Simulation summary

PBEsol run on VFeCoAu [Pmmm] (remark: doubtful) finished: cell volume per atom = 12 Å3/atom
PET-OMat-S (machine-learned potential) run on AuCuIn6Pd8 [I4/mmm, #139] finished: cell volume per atom = 17 Å3/atom
PBEsol run on Co4MoTi5 [P4/mmm, #123] finished: cell volume per atom = 13 Å3/atom
PBEsol run on HfTi3Se8 [C2/m] finished: cell volume per atom = 22 Å3/atom
SCAN+rVV10 run on Ge2NaS4Y [P2/m, #10] finished: cell volume per atom = 21 Å3/atom
PBEsol run on NbSi2Ti3 [Cmcm, #63] finished: cell volume per atom = 15 Å3/atom
EAM (force field) run on L10 FeNi [P4/mmm, #123] finished: cell volume per atom = 10 Å3/atom [experiment: volume = 11.49 Å³/atom (diffraction)]
PET-OMAD-S (machine-learned potential) run on CdIn2Te2 [P2_1/m, #11] finished: cell volume per atom = 29 Å3/atom
PET-OMAD-S (machine-learned potential) run on Mg3MoN3 [Cmcm, #63], -0.8% biaxial strain in the (001) plane (remark: doubtful: it relaxed to a cell whose proportions differ from the given one's by over 8%) finished: cell volume per atom = 12 Å3/atom
LDA run on Ag5Hf2 [I4/mmm, #139] finished: cell volume per atom = 17 Å3/atom
MS1 run on CeRuBiO [P4/nmm] finished: cell volume per atom = 20 Å3/atom
MEAM (force field) run on Cr [Im-3m], -0.5% biaxial strain in the (001) plane finished: cell volume per atom = 12 Å3/atom [experiment: unstrained Cr (Im-3m): volume = 11.99 Å³/atom (diffraction)]